With LDA, we obtain for Pb substituting for Ga (site 3 of 5) in Ga5AlP4As2 (P3m1) (1 in 15) a theoretical widest gap near the Fermi level of 0.341 eV and a theoretical gap between filled and empty levels of 0.000 eV.
Calculations on a substitutional chlorine impurity at the sulfur site (ClS) in pyrite-type PdS2 (Pa-3) (site fraction 1/16) with PBE yield a density of states within about 0.4 eV of the Fermi level of 0.596 states/eV per atom.
Calculations on a (101) film of Th2Ag (about 9 Å thick) with r2SCAN yield a work function of 3.3 eV.
When undoped CdTe (F-43m) is measured, the band gap is 1.44 eV. Calculations on a substitutional selenium impurity at the tellurium site (SeTe) in CdTe (site fraction 1/16) with PBE0 yield a theoretical widest gap near the Fermi level of 2.334 eV and a theoretical gap between filled and empty levels of 2.334 eV.